compound; space group; system; functional; calculated E_g [eV]; measured
MgCrCo2B4; Pmmm; -; HISS; 0.00; -
InSbTe2; C2/m; at 4 GPa; HSE06; 0.00; -
Cu3VSe2Te2; I-4m2; -; PBEsol0; 1.98; -
ordered YSc0.5Al0.5N2; C2/m; -1% uniaxial strain along [010]; HSE06; 1.28; -
SrOsF6; R-3m; -; PBEsol; 0.00; -
coronene (C24H12); -; -; r2SCAN+rVV10; 2.49; C24H12 (P21/c): optical gap = 2.8 eV (film, 100 nm, electron energy-loss spectroscopy)
Pt2Ag5Au5; Pmmm; +2% uniaxial strain along [010]; LDA; 0.00; -
Pt3Ag2Cu2; C2/m; -; r²SCAN; 0.00; -
Pd2Pt7AuAg; Cm; +1% biaxial strain in the (010) plane; PBEsol; 0.00; -
NbSiC2; P3m1; -; WC; 0.00; -
PbGeAs2; P-4m2; -; rMGGAC; 0.00; -
ordered Mg2Cd0.5Hg0.5CuSe4; Pm; -; HSE06; 0.00; -
Au2InGa2; P6_3/mmc; +1% uniaxial strain along [0001]; r²SCAN; 0.00; -
Ag3Cl5; C2/m; +3% uniaxial strain along [010]; HSE06; 0.00; -
cinnabar-type HgTe; -; -; GW (G0W0@PBE); 0.94; HgTe (F-43m): band gap = 0 eV (a semimetal, at an unstated temperature)
V2GaO6; C2/m; -; WC; 0.00; -